| compound | symmetry | system | theory | remark | result | lab value |
|---|---|---|---|---|---|---|
| tetragonal Pb4MgSSe4 | I4/m, tetragonal | -0.5% biaxial strain in the (001) plane | r2SCAN | - | electron effective mass 0.22 mₑ | - |
| triclinic IBr3 | P-1, triclinic | on the lattice of ICl3 | r²SCAN+D3(BJ) | doubtful | electron effective mass 0.27 mₑ | - |
| monoclinic In2Ti5 | C2/m, monoclinic | - | PBEsol | - | mean atomic volume 17.6 Å3/atom | - |
| TaNb2Ni2Al7 | Cm | - | r2SCAN | - | mean atomic volume 15.0 Å3/atom | - |
| MgCoO2 | Pmmm | - | HSE06 | - | magnetic moment 0.00 μB per atom | - |
| tetragonal GaZn2Cu5 | I4/mmm, tetragonal | +3.6% uniaxial strain along [110], other dimensions held | vdW-DF | - | mean density of states in a window of roughly ±0.2 eV centred on EF 0.280 states/eV per atom | - |
| monoclinic PS3F | Pc, monoclinic | - | HSE06+D3 | - | electron effective mass 1.71 mₑ | - |
| trigonal Tl2PtF6 | P-3m1, trigonal | - | PET-MAD-S 1.6 (machine-learned potential) | - | lowest optical-branch frequency at the BZ center (negative for an imaginary mode) 39.97 cm⁻¹ | - |
| Cr3SnN | Pm-3m | - | HSE06 | - | mean density of states in a window of roughly ±0.4 eV centred on EF 0.405 states/eV per atom; maximum spin magnetic moment on a single atom 2.721 Bohr magnetons | - |
| tetragonal CaC4O4 (calcium squarate) | I4_1/amd, tetragonal | +0.8% uniaxial strain along [100] | HSE06 | - | theoretical VBM–CBM gap 5.52 eV | - |
| triclinic GaNbO4 (gallium niobate) | P1, triclinic | P1 order with 65% unlike pairs | optB88-vdW | doubtful: it includes the strain energy of another functional's geometry | formation energy from the elements -2.58 eV per atom | - |
| D022 VPt3 | I4/mmm | -3% uniaxial strain along [001] | SevenNet-0 (machine-learned potential) | - | mean atomic volume 15.0 Å3/atom | unstrained VPt3 (I4/mmm): volume 14.36 Å³/atom (diffraction) |
| tetragonal Al3Ir2Mn | P4/mmm, tetragonal | -1.2% biaxial strain in the (110) plane | vdW-DF-cx | - | mean density of states in a window of roughly ±0.2 eV centred on EF 0.442 states/eV per atom; spin polarization near the Fermi level -72.09 %; maximum spin magnetic moment on a single atom 1.568 Bohr magnetons | - |
| rhombohedral TiAl2BaO6 | R3, rhombohedral | R3 order with 67% unlike pairs | r2SCAN | doubtful | electron effective mass 3.31 mₑ | - |
| rhombohedral GaHf2C | R3m, rhombohedral | at 8 GPa | r2SCAN | - | length of lattice vector a 3.215 Å; lattice parameter c 20.74 Å; density 11.77 g/cm^3; ⟨dNN⟩ 2.393 Å; shortest Hf nearest-neighbour distance 2.218 Å; longest Hf bond length in the first coordination shell 2.254 Å | - |
| Fr2AsOF5 | I4mm | at 6 GPa | PBEsol | doubtful | hole effective mass mh* harmonically averaged over directions 1.543 mₑ | - |